Calculated properties

Task: estimate the rVV10 result for C2H6N10S2 (P-1) (-1% biaxial strain in the (001) plane).
Answer: calculated smallest direct gap 2.227 eV

Q: What does evGW0@r²SCAN give for LaNa3As2 (P-3m1, no. 164)?
A: The calculated smallest direct gap is 2.228 eV.

Task: estimate the DD-r²SCANH result for C6H2Br2N2O (P212121).
Answer: calculated smallest direct gap 4.062 eV

Task: estimate the r²SCAN+D3(BJ) result for As2SeS2O2 (C2/c, no. 15).
Answer: calculated smallest direct gap 1.335 eV

Task: estimate the DD-PBE0 result for Pb4CdSe5 (I4/mmm, no. 139).
Answer: calculated smallest direct gap 0.837 eV

Task: estimate the hybrid DFT (HSE06) result for PbZn3Se2Te2 (Pmm2) (on the lattice of CdZn3Se2Te2).
Answer: calculated smallest direct gap 1.958 eV

Q: What does SCAN+rVV10 give for MgRaSbH (P3m1, no. 156)?
A: The calculated smallest direct gap is 2.395 eV.

Q: What does hybrid DFT (HSE06) give for Ge3SeTe2 (I4/mmm, no. 139)?
A: The calculated smallest direct gap is 0.416 eV and the median energy of the optical transitions is 1.592 eV.

Task: estimate the GW (G0W0@PBE) result for ZrSiS4 (I41/amd, no. 141) (at a pressure of 1 GPa).
Answer: calculated smallest direct gap 2.770 eV

Q: What does RS-DDH give for orthorhombic perovskite magnesium metatitanate?
A: The calculated smallest direct gap is 3.970 eV.
Experimentally, MgTiO3 (geikielite, R-3) has a band gap of 3.7 eV.

Task: estimate the r²SCAN+D3(BJ) result for Ti3Br2Cl4 (P3m1) (on the lattice of Zr3Br2Cl4).
Answer: calculated smallest direct gap 0.395 eV

Task: estimate the r²SCANh result for ZnYKCl6 (P312, no. 149).
Answer: calculated smallest direct gap 5.805 eV

Q: What does HSE12 give for α-nitrogen (Pa-3, no. 205) (at a pressure of 0.5 GPa) (remark: doubtful: the result may owe much to the strain of another method's geometry)?
A: The calculated smallest direct gap is 10.12 eV.
In the lab, N2 (Pa-3) shows an optical gap of 8.5 eV (film, 6 K, VUV absorption).

Q: What does hybrid DFT (HSE06) give for VNbCaO6 (Cm, no. 8) ([010]–[100] shear strain: +1.5%)?
A: The calculated smallest direct gap is 4.076 eV and the median energy of the optical transitions is 8.126 eV.

Q: What does DFT (r2SCAN) give for AgLiC2N2 (R-3m, no. 166)?
A: The calculated smallest direct gap is 2.425 eV.

Q: What does DFT (r2SCAN) give for Zn4SeSTe2 (Aem2, no. 39)?
A: The calculated smallest direct gap is 1.758 eV.

Q: What does hybrid DFT (HSE06) give for perovskite KZnF3 (Pm-3m)?
A: The calculated smallest direct gap is 8.023 eV.

Task: estimate the hybrid DFT (HSE06) result for anti-K2NiF4-type Ca4As2O ((100)-plane biaxial strain: -1.5%).
Answer: calculated smallest direct gap 2.146 eV, energy relative to the unstrained cell 5.056 meV/atom and mean in-plane stress, positive in tension -2.344 GPa

Task: estimate the DD-RSH-CAM result for Zr2HfSiC4 (P3m1, no. 156) (at a pressure of 5 GPa).
Answer: calculated smallest direct gap 1.526 eV

Task: estimate the B3LYP result for TiCu2Ag2S4 (I-42m, no. 121).
Answer: calculated smallest direct gap 3.129 eV

Task: estimate the DFT-LDA result for Sn4HfSe10 (P-3m1, no. 164) ((0001)-plane biaxial strain: +0.75%).
Answer: calculated smallest direct gap 0.872 eV

Task: estimate the hybrid DFT (HSE06) result for tetragonal lanthanum vanadate ((001)-plane biaxial strain: +0.75%).
Answer: calculated smallest direct gap 4.689 eV, energy relative to the unstrained cell 0.763 meV/atom and mean in-plane stress, positive in tension 1.304 GPa

Task: estimate the hybrid DFT (HSE06) result for Hg2Cd2MgTe5 (I-4m2, no. 119) ([001] axis strained uniaxially by +2%).
Answer: calculated smallest direct gap 0.960 eV, energy relative to the unstrained cell 1.155 meV/atom and uniaxial stress, positive in tension 0.526 GPa

Q: What does M06-HF give for C18H12Br4 (P-1) (+2.4% biaxial strain in the (001) plane)?
A: The calculated smallest direct gap is 6.796 eV.